* AuInBi (space group F-43m, No. 216): r²SCAN density ρ 10.82 g cm⁻³, cohesive energy per atom 2.77 eV/atom, density of states at the Fermi energy 0.58 per eV per atom
* NaAlSe2 (space group I4/mcm, No. 140): the RPA on formation and cohesion (on PBEsol's orbitals) RPA formation energy -1.24 eV/atom, cohesive energy in the random-phase approximation 3.44 eV/atom
* K2Zr(PO4)2 (space group P-3): r²SCAN density ρ 2.85 g cm⁻³, energy above the convex hull of competing phases -22 meV/atom, cohesive energy per atom 5.66 eV/atom
* Zn2GaSbN4 (space group Pmn21, No. 31): HSE calculated Eg^dir 1.83 eV
* ThCCl (space group C2/m, No. 12): r2SCAN+rVV10 calculated VBM–CBM gap 0.00 eV
* Zr2SnSi3O12 (space group I41/amd, No. 141): r²SCAN magnetic moment 0.00 μB per atom
* K2NiMnCl6 (space group P4/m, No. 83): r2SCAN+U formation enthalpy -1.70 eV/atom
* TiF4 (space group I4/mmm, No. 139): r²SCAN V/N 12.2 Å3/atom
* Fe4Co3Si (space group Im-3m, No. 229): r²SCAN V/N 11.4 Å3/atom
* LiAlSiO4 (space group Imma, No. 74): r²SCAN density ρ 3.59 g cm⁻³, energy above the convex hull of competing phases 92 meV/atom, cohesive energy per atom 5.98 eV/atom; vs measured: LiAlSiO4 (low eucryptite, trigonal): density 2.67 g/cm³ (293 K)
* Ca2RuO3Cl (space group Pc): r2SCAN+rVV10 density ρ 4.41 g cm⁻³, energy above the convex hull of competing phases 209 meV/atom, cohesive energy per atom 5.24 eV/atom
* RuSe2 (space group I-42d): r²SCAN V/N 25.4 Å3/atom; vs measured: RuSe2 (Pa-3): volume 17.41 Å³/atom (diffraction)
* KCaF3 (space group R3c): DD-r2SCANH calculated VBM–CBM gap 12.67 eV; vs measured: KCaF3 (Pnma): band gap 10.86 eV
* LiAcSb2 (space group P4/nmm, No. 129): r²SCAN density ρ 6.86 g cm⁻³, energy above the convex hull of competing phases -32 meV/atom, cohesive energy per atom 3.60 eV/atom, density of states at the Fermi energy 0.18 per eV per atom
* Li4Ni3Fe4O11 (space group Imm2, No. 44): r2SCAN+U density ρ 5.14 g cm⁻³, energy above the convex hull of competing phases 64 meV/atom
* Li2FeH6 (space group Imm2): r²SCAN density ρ 1.78 g cm⁻³, energy above the convex hull of competing phases 57 meV/atom, cohesive energy per atom 2.61 eV/atom
* RbLiS (space group P4/nmm, No. 129): G0W0@r2SCAN calculated difference between the direct and fundamental G0W0 band gaps without excitonic effects 0.06 eV
* Li4La3Sn4 (space group Immm, No. 71): r²SCAN density ρ 5.50 g cm⁻³, cohesive energy per atom 3.60 eV/atom, density of states at the Fermi energy 0.262 per eV per atom
* Li7CuGe2 (space group R-3m, No. 166): GGA-PBE formation enthalpy -0.30 eV/atom
* K2Li2TiS4 (space group P42/mcm, No. 132): a fit to the RPA's screening (on r2SCAN's bands) inverse screening length μ 1.22 Å⁻¹
* Sr2Pd2Al (space group Fdd2, No. 43): r²SCAN density ρ 5.59 g cm⁻³, energy above the convex hull of competing phases -26 meV/atom, cohesive energy per atom 3.76 eV/atom, density of states at the Fermi energy 0.54 per eV per atom
* CdMnGa4S8 (space group P-4, No. 81): r2SCAN+rVV10 formation enthalpy -0.88 eV/atom
* NiMn(CO3)2 (space group R-3): r2SCAN+U magnetic moment 0.30 μB per atom
* RbK2Mn2F7 (space group I4/mmm, No. 139): r2SCAN+U maximum local moment m_max 4.22 Bohr magnetons, spontaneous magnetization 0.00 T, magnetic energy difference ΔE = E_other − EFM (lowest-energy other order) -26 meV per magnetic atom